Calculations on Cs6NiCdO2 in P-6m2 (-0.5% (10-10) biaxial strain) with DFT (PBE) (remark: doubtful) yield a strain-induced change in total energy of 0.148 meV per atom. Calculations on Ba3SnTi2O9 in Cmm2 with rVV10 yield a formation energy per atom of -3.03 eV per atom. With DFT (PBE), we obtain for Be5Hf in P6/mmm an average DOS within approximately ±0.2 eV of the Fermi level of 0.227 states/eV per atom. With PBE+D3, we obtain for KB2C6 in Amm2 (uniaxial [010] strain of +1.5%) an average DOS within approximately ±0.2 eV of the Fermi level of 0.223 states/eV per atom. Calculations on Pb2ZrTiO6 in R3m (uniaxial [0001] strain of -3%) with PBE0 yield a theoretical band gap of 4.81 eV. With PET-OMat-S (machine-learned potential), we obtain for NbW2TaSi5 in Cm a bulk modulus K of 190 GPa. Calculations on SiSn in P63mc (at 2 GPa) with GW (G0W0 from PBE) yield a theoretical band gap of 0.69 eV. With DFT (PBEsol), we obtain for InPb in Pm-3m a cell volume per atom of 27.7 Å^3/atom. With DFT (PBEsol), we obtain for Mg2SnO4 in P-3m1 a formation energy per atom of -2.14 eV per atom. With DFT (PBE), we obtain for MgCdZnO3 in Cm (+1.5% (001) biaxial strain) a cell volume per atom of 13.9 Å^3/atom. Calculations on ordered GaAs0.4Sb0.6 in R3m (uniaxial [0001] strain of -1.5%) with r²SCAN+D3(BJ) yield a strain-induced change in total energy of 2.318 meV per atom and an axial stress under uniaxial loading (tensile positive) of -1.799 GPa. With DFT (PBEsol), we obtain for rutile GeO2 in P42/mnm (-1% (001) biaxial strain) a unit-cell edge length a of 4.383 Å, a lattice constant c of 2.905 Å, a D_calc of 6.226 g cm⁻³, a mean NN distance of 1.887 Å, a min. O–1NN distance of 1.887 Å and a maximum distance from O to its first-shell neighbors of 1.894 Å. Experimentally, unstrained GeO2 (P42/mnm) has a = 4.395, c = 2.86 Å (X-ray diffraction). Experimentally, unstrained GeO2 (α, tetragonal, P42/mnm) has a density of 6.239 g/cm³ (293 K).